Simulation summary

r²SCAN predicts that the (11-20) surface of TiNbC2 (space group R-3m) (7.7 Å film) has a work function φ of 3.81 eV.

LDA predicts that an ultrathin sheet of Nb₃Cl₈ (space group P3̄m1) (2 monolayers) has a work function φ of 4.88 eV.

PW91 predicts that Nb incorporated on the Ti sublattice (6-fold site) in NaBiTi₂O₆ (space group R3) (25% Nb doping) (remark: doubtful) has a net spin magnetisation per cell of 0.202 Bohr magnetons and a largest local spin magnetic moment μ_spin of 0.062 Bohr magnetons.

PBEsol predicts that InGa₃As₃P (space group Amm2) has a length of lattice vector a of 4.036 Å, a b-axis lattice constant of 8.084 Å, a cell parameter along the c axis of 11.45 Å, a D_calc of 5.153 g cm⁻³, a mean NN distance of 2.453 Å and an average bond length from P to its 4 closest atoms of 2.435 Å.

PBEsol gives ordered Hf₀.₅Zr₀.₅O₂ (space group P2₁) a volume of 11.1 Å^3/atom.

WC predicts that Zn at a substitutional site in fcc Ni (site fraction 1/27) (remark: doubtful) has a net spin magnetisation per cell of 16.04 Bohr magnetons.

PET-OMat-S (machine-learned potential) gives VMnCrAlO₆ (space group R3) a volume of 10.2 Å^3/atom.

PBE+D4 predicts that S incorporated on the P sublattice (next to 4 Ga) in InGa₂P₂As (space group P3m1) (site fraction 1/8) (remark: doubtful) has a net spin magnetisation per cell of 0.000 Bohr magnetons and a largest local spin magnetic moment μ_spin of 0.000 Bohr magnetons.

PBE predicts that cubic antiperovskite Ca₃GeO (remark: doubtful) has an isotropic aggregate VP of 6.049 km/s, a S-wave velocity of the polycrystalline material of 3.801 km/s and a Debye temperature from elastic constants of 449.9 K.

LDA predicts that Cl incorporated on the S sublattice (site 2 of 3) in WMoS₃Te (space group P3m1) (site fraction 1/12) has a calculated E_gap (HOMO-LUMO) of 0.000 eV.

BLYP gives vacancy-ordered double perovskite Cs₂PtBr₆ a calculated minimum direct band gap of 1.361 eV. In the lab, Cs2PtBr6 (Fm-3m) shows an optical gap of 1.88 eV (powder).

PBE predicts that an ultrathin sheet of GaTe has an ionization potential (IP) of 5.27 eV.

PBEsol gives neutral antisite Ti on the Zr sublattice in ZrTiCSe (space group R3m) (periodic cell with 28 atoms) an average outward displacement of the defect's nearest neighbors of -0.050 Å and a maximum host-atom displacement Δr_max of 0.075 Å.

PBE+D3(BJ) predicts that Ti₄S₄TeSe₃ (space group P3m1) has a D(E) averaged from about 0.4 eV below to about 0.4 eV above EF of 0.329 states/eV per atom.

r²SCAN predicts that Sc incorporated on the Ta sublattice in TiNb₂TaC₄ (space group P2/m) (site fraction 1/4) has a substitution energy E_sub of -0.46 eV.

PBEsol gives rutile IrO₂ a heat of formation of -0.89 eV atom⁻¹. Experiment gives IrO2 (P42/mnm) a formation enthalpy of -57.7 kcal/mol (TiO2 type, 298 K).